Crystal; Space group; System; Functional; Remark; Result; expt.
Hf3Ge3N8; R-3m; -; PET-OMAD-S (machine-learned potential); -; bulk modulus 216 GPa; -
TiMoCN; P4/mmm; -; PET-OMat-S (machine-learned potential); -; energy of formation -0.65 eV per atom; -
InScO3; R3c; on the lattice of ScBiO3; mBJ; -; calculated smallest direct gap 3.672 eV; -
KAsO2; Pbcm; +1% biaxial strain in the (100) plane; PW91; -; volume 19.8 Å³ per atom; unstrained KAsO2 (Pbcm): volume 18.03 Å³/atom (diffraction)
MoWSe4; -; two-dimensional structure, +4.5% biaxial strain in its plane; DFT (PBE); -; electron affinity 4.21 eV; -
In4PAs3; Pmm2; -; MACE-MPA-0+D3(BJ) (machine-learned potential); -; energy of formation -0.18 eV per atom; -
AlInN2; P3m1; +1.5% uniaxial strain along [0001]; GW (G0W0 from PBE); -; calculated smallest direct gap 1.618 eV; Al0.5In0.5N (alloy, wurtzite, P63mc): optical gap 2.56 eV (film, sputtered on sapphire, degenerate n-type 10^20-10^21 cm-3, Burstein-Moss shifted)
anatase HfO2; -; -; DFT (PBEsol); -; "elastic constant C33 227.9 GPa; elastic constant C44 25.74 GPa; Poisson's ratio (Hill average) 0.386; longitudinal speed of sound in a polycrystal 5.566 km/s; transverse speed of sound in a polycrystal 2.397 km/s; elastic Debye temperature 334.5 K"; "HfO2 (P21/c): Debye temperature 484 K (polycrystal, from elastic constants, from sonic-resonance elastic moduli); HfO2 (phase not stated): Poisson's ratio 0.25 (bulk value)"
CaHF; F-43m; -; DFT (PBEsol); -; energy of formation -2.26 eV per atom; -
wurtzite ZnS; P6_3mc; +1% biaxial strain in the (0001) plane; Stillinger-Weber (force field); -; "energy relative to the unstrained cell 1.113 meV/atom; mean in-plane stress, positive in tension 0.902 GPa"; -
GeSi5C6; P3m1; -1.5% biaxial strain in the (0001) plane; DFT (PBEsol); -; calculated band gap 1.54 eV; -
SnTiPb2O6; Pmm2; +1.8% shear strain between [010] and [001]; DFT (PBEsol); doubtful; hole mass (harmonic mean over directions) 0.608 m_e; -
MoWO6; P4/mmm; -; vdW-DF-cx; -; energy of formation -2.09 eV per atom; -
Ge2SbGaTe5; P3m1; +0.75% biaxial strain in the (0001) plane; LDA+SOC; -; calculated band gap 0.00 eV; -
AlInBN3; Cm; -; PET-OMAD-S+D3(BJ) (machine-learned potential); without LO-TO splitting; top optical phonon 938 cm⁻¹; -
ScSbSeTe2; -; two-dimensional structure; DFT (PBE); -; "mean distance to the nearest neighbour 2.902 Å; height between the outermost atoms 6.884 Å; lattice constant a 4.132 Å; mean distance from the Sc site to its 6 nearest neighbours 2.872 Å"; -
Pt2AgTi; P4/mmm; -; EAM (force field); without LO-TO splitting; top optical phonon 252 cm⁻¹; -
B3NPAs; P3m1; -; DFT (PBE); -; lowest optical phonon at the zone centre (negative if imaginary) 151.8 cm⁻¹; -
Pt2Fe5Ru; Cmmm; -; DFT (PBEsol); -; net moment 1.61 μB per atom; -
WHfN2; P-6m2; -3% uniaxial strain along [1-100]; DFT (PBEsol); -; "density of states within about 0.2 eV of the Fermi level 0.439 states/eV per atom; energy relative to the unstrained cell 8.253 meV/atom; uniaxial stress, positive in tension -6.548 GPa"; -
wurtzite AlN; -; +1% biaxial strain in the (10-10) plane, other dimensions held; DFT (PBE); -; mean electron mass 0.29 electron masses; -
Nb2O5; P2/m; -1% uniaxial strain along [010]; DFT (PBEsol); doubtful; mean electron mass 0.75 electron masses; unstrained Nb2O5 (phase not stated): electron mass 3 m_e (density-of-states)
MgTi; Pm-3m; -; DFT (PBE); -; "density of states within about 0.2 eV of the Fermi level 0.852 states/eV per atom; mean Fermi velocity 2.130 10⁵ m/s; energy relative to the CuPt type structure 67.56 meV/atom"; -
TiSi; Cmmm; -2.4% uniaxial strain along [001]; DFT (PBE); -; volume 14.6 Å³ per atom; -
TiO2(B); C2/m; -; DFT (PBE); -; energy of formation -3.07 eV per atom; TiO2 (rutile, P42/mnm): formation enthalpy -945 kJ/mol (298.15 K)
MnCdSe2; Cm; -; DFT (PBEsol); -; net moment 0.00 μB per atom; -
scheelite-type WPbO4; -; -; PET-OMAD-S (machine-learned potential); -; volume 14.8 Å³ per atom; volume 14.91 Å³/atom (1 K, diffraction)
SbScSe2Te; R3m; on the lattice of SbGaSe2Te; DFT (LDA); -; hole mass (harmonic mean over directions) 0.290 m_e; -
willemite-II Si3N4; -; -; DFT (PBEsol); -; calculated band gap 3.91 eV; Si3N4 (amorphous): band gap 5.0 eV (stoichiometric)
CSi7; P3m1; at 1.5 GPa; GFN1-xTB (tight binding); -; density of states within about 0.2 eV of the Fermi level 0.047 states/eV per atom; -
InY3N4; R-3m; -; DFT (r2SCAN); -; energy of formation -1.51 eV per atom; -
Nb2S3Se; Pm; -; SCAN; -; density of states within about 0.2 eV of the Fermi level 0.758 states/eV per atom; -